## C14 TiMn2
PBEsol results
average volume per atom: 12.2 Å³/atom
measured: volume = 13.27 Å³/atom (diffraction)

## orthorhombic samarium aluminum oxide (SmAlO3) (space group Pnma)
optB88-vdW results
average volume per atom: 10.6 Å³/atom
measured: volume = 10.46 Å³/atom (diffraction)

## cubic thallium vanadium sulfide (Tl3VS4) (space group I-43m)
rVV10 results
average volume per atom: 27.6 Å³/atom
measured: volume = 26.41 Å³/atom (diffraction)

## α-Ta
PBE results
average volume per atom: 18.3 Å³/atom
measured: volume = 18.01 Å³/atom (diffraction)

## calcite (CaCO3)
PBEsol, at 300 K with vibrations, on the crystal relaxed again in that results
average volume per atom: 12.3 Å³/atom
measured: volume = 12.27 Å³/atom (diffraction)

## hexagonal PtPb
HSE06 results
average volume per atom: 22.1 Å³/atom
measured: volume = 21.49 Å³/atom (diffraction)

## orthorhombic gadolinium scandium sulfide (GdScS3) (space group Pnma)
AM05 results
average volume per atom: 20.9 Å³/atom
measured: volume = 21.24 Å³/atom (diffraction)

## CsTbCdSe3 (space group Cmcm)
HSE06+D3 results
average volume per atom: 29.8 Å³/atom
measured: volume = 31.23 Å³/atom (153 K, diffraction)

## orthorhombic cobalt niobium oxide (CoNb2O6) (space group Pbcn)
RPBE results
average volume per atom: 11.9 Å³/atom
measured: volume = 11.32 Å³/atom (diffraction)

## Cs2NaBiCl6 (space group Fm-3m)
PBE0 results
average volume per atom: 33.0 Å³/atom
measured: volume = 31.87 Å³/atom (298 K, diffraction)

## C15 LuFe2 (space group Fd-3m)
revPBE+D3 results
average volume per atom: 14.6 Å³/atom

## pyrite-type RhSe2 (space group Pa-3)
HSE06+D3 results
average volume per atom: 17.4 Å³/atom
measured: volume = 17.84 Å³/atom (diffraction)

## half-Heusler HfPdSn
PBEsol results
average volume per atom: 20.7 Å³/atom
measured: volume = 20.83 Å³/atom (diffraction)

## zinc-blende AlP (space group F-43m)
r2SCAN results
average volume per atom: 20.6 Å³/atom

## zinc-blende BeSe (space group F-43m)
HSE06 results
average volume per atom: 17.1 Å³/atom

## tetragonal LiOH (space group P4/nmm)
rVV10 results
average volume per atom: 8.8 Å³/atom
measured: volume = 9.08 Å³/atom (diffraction)

## Ni2SiO4 spinel
RPBE results
average volume per atom: 9.8 Å³/atom
measured: volume = 9.30 Å³/atom (296 K, diffraction)

## γ-Si3N4 (space group Fd-3m)
r2SCAN results
average volume per atom: 8.2 Å³/atom
measured: Si3N4 (P63/m): volume = 10.42 Å³/atom (diffraction)

## isoferroplatinum (FePt3)
BLYP results
average volume per atom: 15.8 Å³/atom
measured: volume = 14.42 Å³/atom (diffraction)

## hexagonal WC (space group P-6m2)
SCAN results
average volume per atom: 10.3 Å³/atom
measured: volume = 10.32 Å³/atom (diffraction)

## monoclinic lead chromium oxide (PbCrO4) (space group P21/c)
revPBE results
remark: it relaxed far from the starting structure
average volume per atom: 17.2 Å³/atom
measured: volume = 14.62 Å³/atom (diffraction)

## tetragonal Tl6SeI4 (space group P4/mnc)
r2SCAN results
average volume per atom: 39.0 Å³/atom
measured: volume = 37.04 Å³/atom (diffraction)

## orthorhombic YFeO3 (space group Pnma)
r2SCAN+D4 results
average volume per atom: 11.1 Å³/atom
measured: volume = 11.19 Å³/atom (diffraction)

## L12 Cu3Au
r2SCANh results
average volume per atom: 13.0 Å³/atom
measured: volume = 13.08 Å³/atom (diffraction)

## orthorhombic CrC6O6 (space group Pnma)
PBEsol results
average volume per atom: 18.6 Å³/atom
measured: volume = 15.90 Å³/atom (diffraction)

## cubic sodium hydride (NaH) (space group Fm-3m)
r2SCAN+rVV10 results
average volume per atom: 13.6 Å³/atom
measured: volume = 14.53 Å³/atom (diffraction)

## Cs4Ge(P2Se6)2 (space group Pca21)
vdW-DF-cx results
average volume per atom: 31.0 Å³/atom
measured: volume = 32.01 Å³/atom (293 K, diffraction)

## orthorhombic Li2SiO3 (space group Cmc21)
optB88-vdW results
average volume per atom: 9.9 Å³/atom
measured: volume = 9.83 Å³/atom (298 K, diffraction)

## malayaite (CaSnSiO5)
PBE0 results
average volume per atom: 12.3 Å³/atom
measured: volume = 12.13 Å³/atom (300 K, diffraction)

## tetragonal barium manganese phosphide (BaMn2P2) (space group I4/mmm)
rVV10 results
average volume per atom: 18.9 Å³/atom
measured: volume = 21.29 Å³/atom (diffraction)

## trigonal Te (space group P3121)
AM05 results
average volume per atom: 32.5 Å³/atom
measured: volume = 33.94 Å³/atom (diffraction)

## monoclinic Bi3O4Cl (space group C2/c)
AM05 results
average volume per atom: 19.0 Å³/atom
measured: volume = 18.66 Å³/atom (293 K, diffraction)